Simulation summary

Task: estimate the DFT (PBEsol) result for VNiF (R3m) (-2.25% biaxial strain in the (0001) plane, other dimensions held).
Answer: DOS within ~0.2 eV of E_F 0.840 states/eV per atom, mean Fermi speed 2.983 10⁵ m/s, E_strain 12.38 meV atom⁻¹ and mean in-plane stress (negative in compression) -9.532 GPa

Task: estimate the DFT (PBEsol) result for InAlP2 (P-4m2).
Answer: mean atomic volume 22.8 Å³ per atom

Task: estimate the DFT-LDA result for HgGe2Br6 (P-3m1).
Answer: calculated band gap 1.61 eV

Task: estimate the GW (G0W0 from PBE) result for α-quartz beryllium fluoride.
Answer: calculated band gap 12.93 eV

Task: estimate the HSE06 hybrid DFT result for PbZnS2 (P-6m2) (on the lattice of SnZnS2).
Answer: calculated smallest direct gap 1.788 eV

Q: What does rigid-ion Morse (force field) give for Mg2GeO4 (magnesium orthogermanate) (P-3m1) (+0.5% biaxial strain in the (0001) plane)?
A: The mean atomic volume is 11.5 Å³ per atom.
Measurements on unstrained Mg2GeO4 (Fd-3m) find a volume of 10.01 Å³/atom (diffraction).

Q: What does DFT (PBE) give for o-hafnium oxide (Pca2_1)?
A: The calculated band gap is 4.35 eV.
In experiments on HfO2 (monoclinic, P21/c), the band gap is 5.8 eV.

Q: What does DFT-LDA give for Ti2IrPtSi4 (Pm) (-1.5% biaxial strain in the (100) plane)?
A: The unit-cell edge length a is 5.120 Å, the b lattice parameter is 3.870 Å, the c-axis length is 5.496 Å, the density is 9.080 g cm⁻³, the mean distance to the closest neighbouring atom is 2.472 Å and the shortest bond length from Ti to its first coordination sphere is 2.558 Å.

Task: estimate the DFT (PBEsol) result for TaNb3P4 (Cc) (Cc order with 38% unlike pairs).
Answer: mean atomic volume 15.5 Å³ per atom

Task: estimate the PET-MAD-S 1.6 (machine-learned potential) result for Ta2Nb3C5 (R-3m).
Answer: mean atomic volume 11.3 Å³ per atom

Q: What does DFT (PBEsol) give for KSbO3 (potassium metaantimonate) (Pnma)?
A: The largest Sb–ligand distance in the first coordination shell is 1.996 Å.

Task: estimate the DFT-LDA result for ThNi5 (P6/mmm) (+0.75% biaxial strain in the (0001) plane).
Answer: magnetic moment per atom 0.10 Bohr magnetons per atom

Q: What does DFT (PBEsol) give for Sr2HfRuO6 (I4/m)?
A: The magnetic moment per atom is 0.20 Bohr magnetons per atom.

Task: estimate the GFN1-xTB (tight binding) result for TiSi6C7 (R3m) (+1.5% biaxial strain in the (0001) plane).
Answer: directional harmonic mean hole mass ⟨1/m_h*⟩⁻¹ 1.460 m0

Task: estimate the revPBE result for FeSe (iron selenide) (P6_3/mmc) (spins ferromagnetic).
Answer: magnetic moment per atom 1.31 Bohr magnetons per atom

Task: estimate the DFT (PBEsol) result for SrTiO3 (strontium titanate) (P4mm).
Answer: calculated band gap 1.86 eV
Experimentally, SrTiO3 (Pm-3m) has a band gap of 3.2 eV (bulk).

Task: estimate the DFT (PBEsol) result for Pb2SnS2Te (Immm) (-4.5% biaxial strain in the (001) plane).
Answer: mean atomic volume 25.9 Å³ per atom

Task: estimate the PET-OMAD-S+D3(BJ) (machine-learned potential) result for InGaSeTe (R3m) (+3% biaxial strain in the (0001) plane, other dimensions held) (remark: without LO-TO splitting).
Answer: maximum zone-center phonon frequency (no LO-TO splitting) 244 cm⁻¹

Task: estimate the DFT (PBE) result for Na3LiI4 (R-3m).
Answer: bulk modulus 16 GPa

Task: estimate the PBE0 result for Sc5InN6 (P4/mmm).
Answer: calculated smallest direct gap 1.868 eV

Task: estimate the DFT (PBE) result for HgPbSTe (R3m).
Answer: mean atomic volume 36.4 Å³ per atom

Q: What does r2SCAN meta-GGA give for Na4MnN2S (P4/mmm)?
A: The formation energy is -0.38 eV per atom.

Task: estimate the HSEsol result for NbN (I41md).
Answer: calculated smallest direct gap 1.274 eV

Q: What does r2SCAN meta-GGA give for PdNiGeSi (Pmn2_1) (+0.5% biaxial strain in the (100) plane)?
A: The mean atomic volume is 14.1 Å³ per atom.